## ZnWSe$_{4}$ in C2/c, #15
DFT (LDA) results
N(E) within ~0.4 eV of E$_{F}$: 0.268 states/eV per atom

## Ba3CaRu2Se9 in P-3m1
hybrid DFT (HSE06) results
N(E) within ~0.4 eV of E$_{F}$: 0.560 states/eV per atom

## W$_{2}$IrRh$_{3}$Al$_{2}$ in Cmmm, #65
DFT-PBEsol results
N(E) within ~0.4 eV of E$_{F}$: 0.352 states/eV per atom
G$_{Hill}$: 158.8 GPa
Young's modulus (Voigt–Reuss–Hill average): 398.9 GPa
max. Γ phonon freq. (computed cell): 412.4 cm⁻¹
energy relative to the I4mm ordering: 0.074 meV atom⁻¹
Poisson's ratio (Hill): 0.256

## Ti$_{2}$NbCo$_{8}$Al in Fmmm, #69, +2% equibiaxial strain in (001)
DFT (r2SCAN) results
N(E) within ~0.4 eV of E$_{F}$: 0.913 states/eV per atom
E(ε) − E(0): 9.721 meV atom⁻¹
mean biaxial stress (tension positive): 6.370 GPa

## Hf$_{3}$TiC$_{2}$S$_{2}$ in P$\bar{3}$m1, #164, -1.2% equibiaxial strain in (0001)
OFR2 results
remark: doubtful: the average over energy may be far from the value at the Fermi level itself, and can even change the other way
N(E) within ~0.4 eV of E$_{F}$: 0.215 states/eV per atom

## Ni$_{2}$Pd$_{4}$Cu$_{3}$Sn$_{3}$ in P3m1, #156
DFT (r2SCAN) results
N(E) within ~0.4 eV of E$_{F}$: 0.461 states/eV per atom

## Cd4Cu2S5O in C2/m, at 2.5 GPa
DFT-PBEsol results
N(E) within ~0.4 eV of E$_{F}$: 0.258 states/eV per atom

## NiCr$_{2}$S$_{4}$ in Fd$\bar{3}$m, #227
DFT-PBEsol results
remark: doubtful
N(E) within ~0.4 eV of E$_{F}$: 0.526 states/eV per atom
spin polarization near E$_{F}$: 60.09 %
highest spin moment of any atom: 2.466 Bohr magnetons
experiment: NiCr2S4 (C2/m): ordered moment = 1.57 μB (for Cr, 1.8 K, powder neutron diffraction)

## Sc$_{3}$YN$_{2}$ in P6$_{3}$/mmc, #194
DFT-PBEsol results
N(E) within ~0.4 eV of E$_{F}$: 0.708 states/eV per atom

## Sb2As2Te3 in Pm, at 6 GPa
r2SCAN+D3(BJ) results
remark: doubtful: the k-mesh, or the interpolation on it, may be too coarse
N(E) within ~0.4 eV of E$_{F}$: 0.193 states/eV per atom

## U$_{2}$Fe$_{3}$Al in P6$_{3}$/mmc, #194
PBEsol+SOC results
remark: doubtful
N(E) within ~0.4 eV of E$_{F}$: 1.611 states/eV per atom
highest spin moment of any atom: 0.929 Bohr magnetons
maximum absolute site-resolved orbital moment m$_{orb}$: 0.288 Bohr magnetons

## SnGe$_{3}$Si$_{10}$ in R3m, #160, +1% equibiaxial strain in (0001)
DFT (r2SCAN) results
N(E) within ~0.4 eV of E$_{F}$: 0.067 states/eV per atom
E(ε) − E(0): 2.551 meV atom⁻¹
mean biaxial stress (tension positive): 1.938 GPa

## Bi$_{2}$SbS$_{4}$ in Imma, #74, uniaxial strain ∥ [100]: +2%, transverse dimensions constant
DFT-PBEsol results
N(E) within ~0.4 eV of E$_{F}$: 0.340 states/eV per atom
E(ε) − E(0): 2.208 meV atom⁻¹
σ (uniaxial, tension positive): 1.356 GPa

## Ti$_{8}$C$_{2}$N$_{3}$ in C2/m, #12, biaxially strained by +1.5% in the (001) plane, cell otherwise fixed
TM results
N(E) within ~0.4 eV of E$_{F}$: 0.535 states/eV per atom

## YRu$_{4}$Pb$_{6}$ in I$\bar{4}$2m, #121, lattice parameters set to YRu$_{4}$Sn$_{6}$ values
AM05 results
N(E) within ~0.4 eV of E$_{F}$: 0.623 states/eV per atom

## Co$_{3}$RuNi$_{4}$Si$_{4}$ in Cc, #9
DFT (r2SCAN) results
remark: doubtful: the cells may be in different spin or electronic states, so their differences needn't come from the stated change
N(E) within ~0.4 eV of E$_{F}$: 0.771 states/eV per atom

## Ca3Ni7SiGe in R-3m, R-3m order with 100% unlike pairs
HISS results
N(E) within ~0.4 eV of E$_{F}$: 0.334 states/eV per atom

## BaAg2IrF8 in P2/m
SOGGA results
N(E) within ~0.4 eV of E$_{F}$: 0.491 states/eV per atom
spin polarization near E$_{F}$: -34.46 %
highest spin moment of any atom: 0.588 Bohr magnetons

## UNi$_{6}$Ge$_{6}$ in P6/mmm, #191
hybrid DFT (HSE06) results
N(E) within ~0.4 eV of E$_{F}$: 0.235 states/eV per atom
spin polarization near E$_{F}$: 14.08 %
highest spin moment of any atom: 1.869 Bohr magnetons

## PbHg$_{3}$Te$_{4}$ in Amm2, #38, Amm2 ordering
hybrid DFT (HSE06) results
N(E) within ~0.4 eV of E$_{F}$: 0.170 states/eV per atom

## Ba2CoZnN2 in Pmmm
DFT (r2SCAN) results
N(E) within ~0.4 eV of E$_{F}$: 0.236 states/eV per atom
highest spin moment of any atom: 1.386 Bohr magnetons

## Ba$_{3}$FeSn$_{2}$O$_{9}$ in P$\bar{3}$m1, #164
MS2 results
N(E) within ~0.4 eV of E$_{F}$: 0.092 states/eV per atom
spin polarization near E$_{F}$: 96.91 %
highest spin moment of any atom: 3.410 Bohr magnetons

## Fe$_{5}$Ni$_{6}$Al in Immm, #71, +0.75% [001] uniaxial strain
DFT (r2SCAN) results
N(E) within ~0.4 eV of E$_{F}$: 0.585 states/eV per atom
spin polarization near E$_{F}$: -48.59 %
highest spin moment of any atom: 2.946 Bohr magnetons

## NiSb$_{4}$Te$_{7}$ in P$\bar{3}$m1, #164, under 6 GPa
optPBE-vdW results
remark: doubtful: the average over energy may be far from the value at the Fermi level itself, and can even change the other way
N(E) within ~0.4 eV of E$_{F}$: 0.465 states/eV per atom